Calculated properties

WC predicts that hexagonal GaV2C [P63/mmc, No. 194] (-1% equibiaxial strain in (0001)) has a calculated band gap of 0.0 eV. B1WC predicts that Bi2Sb2STe5 [P2/m] (+1.5% biaxial strain in the (001) plane, other dimensions held) has a calculated band gap of 0.6 eV. GFN1-xTB (tight binding) predicts that hexagonal W3TaSe8 [P-6m2, No. 187] has a calculated band gap of 0.0 eV. HSE06 predicts that monoclinic CrNa3H6 [C2/m, No. 12] (-1.5% equibiaxial strain in (001)) has a calculated band gap of 4.5 eV. PBEsol predicts that tetragonal V2Pb3O7 [I4/mmm, No. 139] has a calculated band gap of 0.0 eV. HSE06 gives orthorhombic SiAs [Pnnm, No. 58] (at p = 8 GPa) a calculated band gap of 0.0 eV. In experiments on SiAs (C2/m) at ambient pressure, the band gap is 1.45 eV (powder, diffuse reflectance). BEEF-vdW gives rhombohedral CuCo7Nb3Ti [R3m, No. 160] a calculated band gap of 0.0 eV. r2SCAN0 gives monoclinic Cu4PbCaO6 [P21/m, No. 11] (remark: doubtful: the k-points may have missed a band edge, or a crossing of bands) a calculated band gap of 0.8 eV. WC predicts that tetragonal Ta4BaS6 [P4/mmm, No. 123] has a calculated band gap of 0.0 eV. rVV10 predicts that triclinic C8H24Cl2CuN4O8 [P-1, No. 2] (remark: doubtful: the cells may be in different spin or electronic states, so their differences needn't come from the stated change) has a calculated band gap of 0.9 eV. LDA gives trigonal Hf3SSeTe4 [P3m1, No. 156] a calculated band gap of 0.0 eV. HSE06 gives rhombohedral Zn3MnTe4 [R3m, No. 160] (magnetic ordering: UUD) a calculated band gap of 2.3 eV. r2SCAN+rVV10 predicts that hexagonal Xe [P63/mmc, No. 194] has a calculated band gap of 6.8 eV. In the lab, Xe (solid) shows a band gap of 9.28 eV (Wannier exciton series limit, exciton absorption spectra). M06 predicts that rhombohedral ordered AlP0.4As0.2Sb0.4 [R3m, No. 160] (R3m atomic arrangement with 29% mixed pairs) has a calculated band gap of 1.8 eV. PBEsol predicts that rhombohedral ordered Mg0.25Zn0.75S0.5Se0.5 [R3m, No. 160] has a calculated band gap of 1.5 eV. HSE06 gives monoclinic MoNb10 [C2/m, No. 12] (at p = 4 GPa) a calculated band gap of 0.0 eV.